First-principles data

Experimentally, F3Sc (Pm-3m) has a volume of 16.15 Å³/atom (300 K, diffraction).
Q: What does DFT (PBEsol) give for ReO3-type F3Sc?
A: The volume per atom is 16.3 Å3/atom.